crystal & symmetry & method & remark & result & measured \\
\hline
Ca3Mn6NiAs6 & P1 & r²SCAN+rVV10 & - & maximum local magnetic moment 3.98 μB; μ_0M_s 0.00 T; min(E$_{non}$-FM) − E$_{FM}$ -191 meV per magnetic atom & - \\
TlMnO3 & C2/m & r²SCAN+U & - & maximum local magnetic moment 2.74 μB; μ_0M_s 0.00 T; min(E$_{non}$-FM) − E$_{FM}$ -8 meV per magnetic atom & - \\
GdAuBi & F$\bar{4}$3m, #216 & r²SCAN & - & maximum local magnetic moment 7.07 μB; μ_0M_s 0.00 T; absolute spin polarisation at the Fermi level 0.0 %; min(E$_{non}$-FM) − E$_{FM}$ -15 meV per magnetic atom & - \\
La$_{2}$Mn$_{3}$P$_{4}$ & Ibam, #72 & r²SCAN & - & maximum local magnetic moment 3.58 μB; μ_0M_s 0.00 T; absolute spin polarisation at the Fermi level 0.0 %; min(E$_{non}$-FM) − E$_{FM}$ -292 meV per magnetic atom & - \\
Ca$_{5}$Mn$_{3}$O$_{8}$ & F222, #22 & r²SCAN+rVV10 & - & maximum local magnetic moment 4.23 μB; μ_0M_s 0.00 T; min(E$_{non}$-FM) − E$_{FM}$ -21 meV per magnetic atom & - \\
BeMn$_{2}$O$_{4}$ & I4$_{1}$/amd, #141 & r²SCAN+U & - & maximum local magnetic moment 3.29 μB; μ_0M_s 0.00 T; min(E$_{non}$-FM) − E$_{FM}$ -76 meV per magnetic atom & - \\
CaCu5-type lanthanum pentanickel & P6/mmm, #191 & GGA-PBE & - & maximum local magnetic moment 0.37 μB; μ_0M_s 0.19 T; absolute spin polarisation at the Fermi level 47 %; min(E$_{non}$-FM) − E$_{FM}$ 7 meV per magnetic atom & - \\
CeNi$_{6}$Si$_{2}$ & Cmcm, #63 & r²SCAN & - & maximum local magnetic moment 0.88 μB; μ_0M_s 0.00 T; absolute spin polarisation at the Fermi level 0.0 %; min(E$_{non}$-FM) − E$_{FM}$ -5 meV per magnetic atom & - \\
Fe7Sn & Im-3m & r²SCAN & - & maximum local magnetic moment 2.85 μB; μ_0M_s 2.08 T; absolute spin polarisation at the Fermi level 21 %; min(E$_{non}$-FM) − E$_{FM}$ 156 meV per magnetic atom & - \\
NaFe$_{2}$As$_{2}$ & I4/mmm, #139 & r²SCAN & - & maximum local magnetic moment 2.88 μB; μ_0M_s 0.00 T; min(E$_{non}$-FM) − E$_{FM}$ -202 meV per magnetic atom & - \\
RbFeO$_{2}$ (rubidium ferrite) & P6$_{3}$22, #182 & r²SCAN+U & - & maximum local magnetic moment 3.65 μB; μ_0M_s 0.00 T; min(E$_{non}$-FM) − E$_{FM}$ -351 meV per magnetic atom & RbFeO2 (Pbca): ordered moment = 3.925 μB (for Fe, neutron powder diffraction) \\
U$_{5}$ON$_{3}$ & P2$_{1}$/m, #11 & r²SCAN & the magnetic order is undecided & maximum local magnetic moment 1.82 μB; μ_0M_s 0.00 T; absolute spin polarisation at the Fermi level 0.0 %; min(E$_{non}$-FM) − E$_{FM}$ -8 meV per magnetic atom & - \\
Ni$_{5}$O$_{6}$ & C2/m, #12 & r²SCAN+U & - & maximum local magnetic moment 1.66 μB; μ_0M_s 0.22 T; min(E$_{non}$-FM) − E$_{FM}$ -46.1 meV per magnetic atom & - \\
Sr$_{7}$V$_{2}$H$_{2}$O$_{9}$ & Immm, #71 & r²SCAN & - & maximum local magnetic moment 1.26 μB; min(E$_{non}$-FM) − E$_{FM}$ -100 meV per magnetic atom & - \\
GdRuPO & P4/nmm, #129 & GGA-PBE & - & maximum local magnetic moment 6.77 μB; μ_0M_s 0.00 T; absolute spin polarisation at the Fermi level 0.0 %; min(E$_{non}$-FM) − E$_{FM}$ -9 meV per magnetic atom & - \\
BaCoN & P6$_{3}$/mmc, #194 & r²SCAN+rVV10 & - & maximum local magnetic moment 1.34 μB; μ_0M_s 0.00 T; min(E$_{non}$-FM) − E$_{FM}$ -329 meV per magnetic atom & - \\